First-principles data

| formula | symmetry | method | V/N [Å^3/atom] | experiment |
|---|---|---|---|---|
| TaTi3V6W2 | R3m | r²SCAN | 15.3 | - |
| PtCo5Al6 | Cmmm | PBEsol | 11.8 | - |
| Mg5Rh6Sn | Cmmm, no. 65 | r²SCAN | 15.0 | - |
| MgZnGeO4 | Imma, no. 74 | vdW-DF-C09 | 10.4 | - |
| ScGa3Al2P6 | C222 | PBEsol | 21.1 | - |
| EuCd2Sb2 | P-3m1, no. 164 | PBEsol | 28.4 | - |
| Sc4Pt2CuCd | C2/m | HSE06 | 18.5 | - |
| Hf2TiNi | P4/mmm | r2SCAN+rVV10 | 17.4 | - |
| Hf2Pt2AlSb | I-42d, no. 122 | MACE-MPA-0+D3(BJ) (machine-learned potential) | 20.3 | - |
| Ba6Sr2Pd | Fm-3m | SevenNet-l3i5 (machine-learned potential) | 60.1 | - |
| HfCo6Si6 | P6/mmm, no. 191 | PET-OMat-S (machine-learned potential) | 12.0 | - |
| InGaAl6P4As4 | Imm2 | PET-OMat-S+D3(BJ) (machine-learned potential) | 22.1 | - |
| InAl2P2As | Cm, no. 8 | PBEsol | 22.7 | - |
| RbGeF2Cl | P21/m | r²SCAN | 24.0 | - |
| FePd4 | I4/m, no. 87 | EAM (force field) | 14.1 | - |
| TiAl5 | C2/m, no. 12 | r²SCAN | 16.0 | - |
| Ta8Sn | I4/mmm, no. 139 | r2SCAN+SOC | 18.4 | - |
| Ta3Al2C | P4_132, no. 213 | r²SCAN | 14.7 | - |
| luzonite AlGa3As4 | P-43m | r²SCAN | 22.8 | - |
| Mg2Sc2Ir4B | I4/mmm, no. 139 | SevenNet-0 (machine-learned potential) | 15.1 | - |
| BaYNO | Pca2_1, no. 29 | HSE06 | 20.9 | - |
| Bi3SbS2Se2Te2 | Pm, no. 6 | rev-vdW-DF2 | 30.0 | - |
| Rh4PtGa5 | P4/mmm | r²SCAN | 13.8 | - |
| Co2ZnB | P2_1/m, no. 11 | PET-OMat-S (machine-learned potential) | 10.1 | - |
| TaNbRh6Co6Al2 | Imm2, no. 44 | PBEsol | 12.7 | - |
| Ta6Al7 | R-3m, no. 166 | PBEsol | 15.9 | - |
| Pd4Cd5 | I4/mmm | MACE-MPA-0 (machine-learned potential) | 18.1 | - |
| Ba2Sr2TiCoO8 | Amm2, no. 38 | PBEsol | 13.6 | - |
| GdCu2In | Fm-3m, no. 225 | PET-OMat-S (machine-learned potential) | 18.5 | volume 18.32 Å³/atom (diffraction) |
| PbSn2SSe2 | I4/mmm, no. 139 | PBEsol | 26.0 | - |
| Mg2ZnO3 | Cmc2_1, no. 36 | SevenNet-l3i5 (machine-learned potential) | 12.3 | - |
| ThTlTe2Br | P2_1/m, no. 11 | PBEsol | 38.1 | - |